Formula  Space group  observed  Method  Volume per atom [A^3/atom]
U3Ni2P2  C2/m  -  r²SCAN  20.6
AgCd  Fd-3m, cubic  AgCd (Pm-3m): volume = 18.46 Å³/atom (diffraction)  r²SCAN  18.8
PdPtCuGa  I-4m2  -  r²SCAN  13.8
alpha-uranium oxytetrafluoride  -  volume = 15.56 Å³/atom (diffraction)  r²SCAN  16.2